First-principles data

Within r²SCAN, VS (space group P6$_{3}$/mmc, hexagonal) is found to have a highest magnetic moment on any atom of 2.22 μ_B, a saturation magnetic polarisation J$_{s}$ of 0.00 T and an energy of the lowest non-ferromagnetic order relative to the ferromagnetic state of -352 meV per magnetic atom.

GdFeO3-type YTiO$_{3}$ was studied in r²SCAN, where its highest magnetic moment on any atom equals 0.65 μ_B, its saturation magnetic polarisation J$_{s}$ equals 0.20 T and its energy of the lowest non-ferromagnetic order relative to the ferromagnetic state equals 10 meV per magnetic atom. Experiment gives it an ordered moment of 0.753 μB (for Ti, 2 K, neutron powder diffraction) and a saturation moment per atom of 0.166 μB (single crystal).

Within r²SCAN, L12 Mn3Sb (space group Pm-3m) is found to have a highest magnetic moment on any atom of 4.00 μ_B, a saturation magnetic polarisation J$_{s}$ of 0.57 T, an abs((N_↑ − N_↓)/(N_↑ + N_↓)) at E$_{F}$ of 49 % and an energy of the lowest non-ferromagnetic order relative to the ferromagnetic state of -119 meV per magnetic atom.

Within r2SCAN+U, TlMnF4 (space group C2/c) (remark: the magnetic order is undecided) is found to have a highest magnetic moment on any atom of 3.29 μ_B, a saturation magnetic polarisation J$_{s}$ of 0.51 T and an energy of the lowest non-ferromagnetic order relative to the ferromagnetic state of 0.0 meV per magnetic atom. Measurements on TlMnF4 (phase not stated) find an ordered moment of 3.13 μB (for Mn, 1.34 K, neutron powder diffraction).

MnPt7 (space group P4/mmm) was studied in r²SCAN, where its highest magnetic moment on any atom equals 4.05 μ_B, its saturation magnetic polarisation J$_{s}$ equals 0.00 T, its abs((N_↑ − N_↓)/(N_↑ + N_↓)) at E$_{F}$ equals 0.00 % and its energy of the lowest non-ferromagnetic order relative to the ferromagnetic state equals -14 meV per magnetic atom.

Within r²SCAN, CaNi7O12 (space group Im-3) is found to have a highest magnetic moment on any atom of 0.86 μ_B, a saturation magnetic polarisation J$_{s}$ of 0.39 T, an abs((N_↑ − N_↓)/(N_↑ + N_↓)) at E$_{F}$ of 100 % and an energy of the lowest non-ferromagnetic order relative to the ferromagnetic state of 7 meV per magnetic atom.

Within r²SCAN, SrCrReO6 (space group P312) is found to have a highest magnetic moment on any atom of 2.31 μ_B, a saturation magnetic polarisation J$_{s}$ of 0.00 T and an energy of the lowest non-ferromagnetic order relative to the ferromagnetic state of -1 meV per magnetic atom.

CoNi$_{4}$H (space group P2/m, monoclinic) was studied in r²SCAN, where its highest magnetic moment on any atom equals 2.04 μ_B, its saturation magnetic polarisation J$_{s}$ equals 0.88 T, its abs((N_↑ − N_↓)/(N_↑ + N_↓)) at E$_{F}$ equals 70 % and its energy of the lowest non-ferromagnetic order relative to the ferromagnetic state equals 6 meV per magnetic atom.

Ti4GeSb2 (space group I4/mcm) was studied in r²SCAN (remark: the magnetic order is undecided), where its highest magnetic moment on any atom equals 0.40 μ_B, its saturation magnetic polarisation J$_{s}$ equals 0.00 T, its abs((N_↑ − N_↓)/(N_↑ + N_↓)) at E$_{F}$ equals 0.00 % and its energy of the lowest non-ferromagnetic order relative to the ferromagnetic state equals -4 meV per magnetic atom.

Rb3MnH5 (space group I4/mcm) was studied in r²SCAN, where its highest magnetic moment on any atom equals 3.42 μ_B, its saturation magnetic polarisation J$_{s}$ equals 0.00 T and its energy of the lowest non-ferromagnetic order relative to the ferromagnetic state equals -13 meV per magnetic atom.

Within r2SCAN+U, SrV$_{3}$O$_{8}$ (space group C2/m, monoclinic) (remark: the magnetic order is undecided) is found to have a highest magnetic moment on any atom of 0.77 μ_B, a saturation magnetic polarisation J$_{s}$ of 0.07 T and an energy of the lowest non-ferromagnetic order relative to the ferromagnetic state of 0.0 meV per magnetic atom.

TcCo (space group P4/mmm) was studied in r²SCAN, where its highest magnetic moment on any atom equals 1.36 μ_B, its saturation magnetic polarisation J$_{s}$ equals 0.67 T, its abs((N_↑ − N_↓)/(N_↑ + N_↓)) at E$_{F}$ equals 34 % and its energy of the lowest non-ferromagnetic order relative to the ferromagnetic state equals 67 meV per magnetic atom.